InAlSb₂ (P-4m2), +0.8% biaxial strain in the (001) plane by r2SCAN => average volume per atom 32.4 Å3/atom
Mg₂PtPd (P4/mmm) by LDA => average volume per atom 14.8 Å3/atom
cubic tin dioxide (Pa-3) by HSE06 => average volume per atom 11.0 Å3/atom [observed: SnO2 (P42/mnm): volume 11.92 Å³/atom (diffraction)]
YTiAu₂Ge₂ (P3m1) by PBEsol => average volume per atom 18.5 Å3/atom
Sr4BaO5 (I4/mmm) by PBEsol+D3(BJ) => average volume per atom 17.2 Å3/atom
bismuth antimonate (BiSbO₄) (I4₁/a) by r2SCAN+D3(BJ) => average volume per atom 13.5 Å3/atom [observed: BiSbO4 (C2/c): volume 12.86 Å³/atom (293 K, diffraction)]
PdInSn (P63mc) by PBEsol => average volume per atom 21.8 Å3/atom
CuPt-ordered InAlP2 (R3m), -3% biaxial strain in the (0001) plane by GFN1-xTB (tight binding) => average volume per atom 22.9 Å3/atom
MgCd₂Zn₅Se₈ (P3m1) by PET-OMat-S+D3(BJ) (machine-learned potential) => average volume per atom 24.5 Å3/atom
InAl₃PSb₃ (R3m) by HSE06 => average volume per atom 28.4 Å3/atom
MgZnBe₂Se₄ (I-4) by SG4 => average volume per atom 20.1 Å3/atom
InGa₂Te₂ (Cm) by PBEsol => average volume per atom 25.8 Å3/atom
FeIr2 (P-3m1) by PBEsol => average volume per atom 13.2 Å3/atom
RbLuS₂ (P6₃/mmc) by SCAN => average volume per atom 25.8 Å3/atom [observed: RbLuS2 (R-3m): volume 26.25 Å³/atom (293 K, diffraction)]
Pd3MgIn2 (P-3m1) by LDA => average volume per atom 16.0 Å3/atom
FrTl2TaO4 (I-42m) by LDA => average volume per atom 21.2 Å3/atom
NiFe₅ (P2/m) by PET-OMat-S (machine-learned potential) => average volume per atom 11.6 Å3/atom
Ti₆AlSiC₄ (P-6m2) by r2SCAN+rVV10+SOC => average volume per atom 12.3 Å3/atom
WC-type HfS (P-6m2) by PET-OMat-S (machine-learned potential) => average volume per atom 17.1 Å3/atom
SrMg₂Hf₂O₇ (I4/mmm) by MACE-MPA-0 (machine-learned potential) => average volume per atom 12.8 Å3/atom
hafnium monoxide (HfO) (P-62m) by optB88-vdW => average volume per atom 12.5 Å3/atom
Cd₂Mg₂S₃Se (R3m) by LDA => average volume per atom 23.8 Å3/atom
LuSc₅N₆ (P-3m1) by PET-MAD-S 1.6 (machine-learned potential) => average volume per atom 11.5 Å3/atom
Ba₂Ca₂Ag₄AsP₃ (Cm) by r2SCAN => average volume per atom 23.7 Å3/atom